{"formula": "HfTaAl", "sg": "P63/mmc", "case": "on the lattice of HfZrAl", "xc": "TPSS", "computed band gap Eg [eV]": 0.00}
{"formula": "C16H6S6", "sg": "#15", "case": "at 1.5 GPa", "xc": "r2SCAN+D3(BJ)-ATM", "computed band gap Eg [eV]": 1.43}
{"formula": "C4H8N2O2Te", "sg": "#2", "xc": "evGW@r2SCAN", "computed band gap Eg [eV]": 5.34}
{"formula": "Si4CSn3", "sg": "Pmm2", "case": "+1% biaxial strain in the (001) plane", "xc": "DFT-r2SCAN", "computed band gap Eg [eV]": 0.00}
{"formula": "Hg3SnSe2Te2", "sg": "#123", "xc": "mBEEF", "computed band gap Eg [eV]": 0.00}
{"formula": "FeCoAl", "sg": "I4mm", "case": "on the lattice of FeCoGa", "xc": "DFT-HSE06", "computed band gap Eg [eV]": 0.00}
{"formula": "Ru7Pt", "sg": "#42", "case": "+1% uniaxial strain along [010]", "xc": "DFT-r2SCAN", "computed band gap Eg [eV]": 0.00}
{"formula": "Al7As4Sb3", "sg": "R3", "lab value": "Al7As4Sb3 (alloy, F-43m): band gap 1.64 eV (film, photocurrent spectrum)", "xc": "DFT-HSE06", "computed band gap Eg [eV]": 1.89}
{"formula": "WMo2S6", "case": "sheet, +3% biaxial strain in its plane", "xc": "DFT-PBEsol", "computed band gap Eg [eV]": 1.13}
{"formula": "ScBiS3", "sg": "#2", "xc": "DFT-HSE06", "computed band gap Eg [eV]": 2.21}
{"formula": "epsilon-Ti2N", "sg": "P42/mnm", "case": "-4.5% uniaxial strain along [001]", "xc": "DFT-HSE06", "computed band gap Eg [eV]": 0.00}
{"formula": "Cs2GeClBr3", "sg": "#71", "case": "-2% biaxial strain in the (001) plane", "xc": "SCAN+rVV10", "computed band gap Eg [eV]": 1.20}
{"formula": "1T-hafnium(IV) selenide", "case": "+1.12% shear strain between [11-20] and [1-100]", "lab value": "unstrained HfSe2 (CdI2-type layered hexagonal, P-3m1): band gap 1.22 eV (single crystal, 300 K, optical absorption)", "xc": "ωB97X", "computed band gap Eg [eV]": 5.26}
{"formula": "ferric bromide", "sg": "#148", "case": "at 2 GPa", "xc": "rVV10", "computed band gap Eg [eV]": 0.25}
{"formula": "Co3CuNi4", "sg": "#8", "case": "-3% biaxial strain in the (001) plane", "xc": "DFT-r2SCAN", "computed band gap Eg [eV]": 0.00}
{"formula": "C5H3BrOS", "sg": "#14", "xc": "DD-r2SCANH+SOC", "computed band gap Eg [eV]": 4.97}
{"formula": "pseudocubic cadmium indium selenide", "case": "on the lattice of MgIn2Se4", "lab value": "unstrained CdIn2Se4 (α, P-42m): band gap 1.55 eV (indirect, photoconductivity)", "xc": "DFT-HSE06", "computed band gap Eg [eV]": 1.85}
{"formula": "D0a TaNi3", "case": "-0.5% biaxial strain in the (001) plane", "xc": "DFT-PBEsol", "computed band gap Eg [eV]": 0.00}
{"formula": "CuGaSi2O6", "sg": "R3", "case": "+2% biaxial strain in the (0001) plane", "xc": "DFT-r2SCAN", "computed band gap Eg [eV]": 0.53}
{"formula": "Mn5FePt2Ni8", "sg": "#2", "case": "-3% biaxial strain in the (001) plane", "xc": "MS0", "computed band gap Eg [eV]": 0.00}
{"formula": "Hf2TiPd4As4", "sg": "#6", "xc": "M06-SX", "computed band gap Eg [eV]": 0.00}
{"formula": "Cu2Ag7", "sg": "#162", "xc": "DFT-HSE06", "computed band gap Eg [eV]": 0.00}
{"formula": "N-niobia", "lab value": "Nb2O5 (phase not stated): band gap 3.49 eV (approximate)", "xc": "DFT-HSE06", "computed band gap Eg [eV]": 3.20}
{"formula": "1T-titanium(IV) selenide", "sg": "#164", "case": "at 0.5 GPa", "lab value": "TiSe2 (1T, normal state (1x1x1), P-3m1) at ambient pressure: band gap 0.08 eV (300 K, ARPES)", "xc": "MS-PBEl", "computed band gap Eg [eV]": 0.00}